r²SCAN+rVV10 predicts that orthorhombic NiK₂S₂ (space group Immm) has a crystal density of 3.01 g cm⁻³, an energy above the lowest-energy combination of other phases of -13 meV atom⁻¹ and a cohesive energy per atom of 3.62 eV/atom. DFT (r2SCAN) predicts that cubic SnNiCoLi (space group F4̄3m) (no spin) has a crystal density of 7.84 g cm⁻³, a cohesive energy per atom of 3.59 eV/atom and a total DOS at the Fermi energy of 0.647 per eV per atom. r²SCAN+U gives monoclinic NiMnO₅As (space group C2/c) a heat of formation of -1.59 eV/atom. hybrid DFT (HSE06) predicts that rhombohedral SnTe has a calculated smallest direct gap of 0.29 eV. In experiments on SnTe (rock-salt, Fm-3m), the band gap is 0.3 eV (0 K, direct). DFT (r2SCAN) gives cubic CoPSe (space group P2₁3) an atomic volume of 14.5 Å^3/atom. r²SCANh predicts that defect chalcopyrite Ga₂HgS₄ has an atomic volume of 22.8 Å^3/atom. As measured, it has a volume of 22.21 Å³/atom (diffraction). hybrid DFT (HSE06) predicts that trigonal MgLi₂S₂ (space group P3m1) has an atomic volume of 17.6 Å^3/atom. G0W0@r²SCAN predicts that orthorhombic La₂SeS₂ (space group Pnma) (start: r²SCAN) has a minimum direct gap from r²SCAN-based G₀W₀ of 1.85 eV and an Eg,dir − Eg (G0W0 on r2SCAN) of 0.00 eV. r²SCAN+rVV10 predicts that Ca5Cu2O4Cl6 (space group I4/mmm) has a heat of formation of -2.43 eV/atom. r²SCAN+rVV10 gives tetragonal SnGaCsTe₄ (space group I4̄) an atomic volume of 42.3 Å^3/atom. DFT (r2SCAN) gives the (112) face of tetragonal VHfSi (space group I4/mmm) a surface formation energy of 2.30 J/m2. DFT (r2SCAN) predicts that triclinic Mn₅F₁₂ (space group P1̄) has an atomic volume of 13.2 Å^3/atom.